Computed values

- LiAlV4O6 (lithium aluminum vanadium oxide) [C2/m]: r²SCAN+U largest local moment 2.15 Bohr magnetons, μ_0M_s 0.00 T, energy change from FM to the most stable non-FM ordering -317 meV per magnetic atom
- LiYbO2 [C2/m]: DFT-r2SCAN volumetric mass density 7.37 g cm⁻³, formation energy with respect to competing phases 31 meV per atom, cohesive energy E_c 5.22 eV/atom
- Hf-Pt-Be compound HfPt2Be [Cmcm]: a learned potential, on a structure that the potential relaxed and DFT didn't volume after relaxation with a machine-learning interatomic potential instead of DFT 14.34 Å³/atom, MLIP formation energy (MLIP-relaxed structure, no DFT relaxation) -1.029 eV/atom, energy relative to competing phases from a machine-learning potential, on a geometry optimized with the potential but not with DFT -71 meV per atom
- C2N2Se3 [Pnma]: r²SCAN+D4 mean atomic volume 21.2 Å³/atom; vs measured: volume 21.32 Å³/atom (125 K, diffraction)
- Tl3OI [P6_3/mmc]: r²SCAN+rVV10 magnetization M 0.00 μB per atom
- Lu3FeO6 (lutetium iron oxide) [Cm]: DFT-r2SCAN ΔE_f -3.21 eV/atom
- NbFeSi [Pnma]: DFT-PBE volumetric mass density 7.24 g cm⁻³, formation energy with respect to competing phases -69 meV per atom, cohesive energy E_c 6.11 eV/atom, DOS at the Fermi level 0.88 per eV per atom
- CsRb(SCN)2 [P1]: DFT-HSE06 Heyd–Scuseria–Ernzerhof (HSE06) energy gap E_g 5.19 eV
- Eu4Cr2N5H3 [Pmmm]: DFT-r2SCAN magnetization M 2.14 μB per atom
- MnS (manganese sulfide) [I4/mmm]: DFT-r2SCAN largest local moment 3.95 Bohr magnetons, μ_0M_s 0.00 T, energy change from FM to the most stable non-FM ordering -437.7 meV per magnetic atom; vs measured: MnS (α, Fm-3m): ordered moment 5 μB (for Mn, low temperature, neutron diffraction)
- LaAuO3 (lanthanum gold oxide) [P2/c]: DFT-HSE06 theoretical direct band gap 3.26 eV, volumetric mass density 8.64 g cm⁻³, formation energy with respect to competing phases 34 meV per atom
- Pm-Mg-Sn-Bi compound PmMg14SnBi9 [P-1], compare: mixture: RPBE against the same mixture ΔE_RPBE vs. competing-phase mixture 33 meV per atom
- TlNO2 [Amm2]: DFT-r2SCAN ΔE_f -0.42 eV/atom; vs measured: TlNO2 (cubic, Pm-3m): formation enthalpy -142 kJ/mol (298 K)
- La6Ge2As7 [R-3], spin-paired calculation: DFT-r2SCAN ΔE_f -1.38 eV/atom
- ScZrSi2 (scandium zirconium silicide) [Amm2]: the RPA on formation and cohesion (on PBEsol's orbitals) atomisation energy per atom within the random phase approximation (RPA) 5.44 eV/atom
- CsRuBrF5 [P21/m]: r²SCAN+rVV10 volumetric mass density 4.53 g cm⁻³, formation energy with respect to competing phases 19 meV per atom, cohesive energy E_c 3.80 eV/atom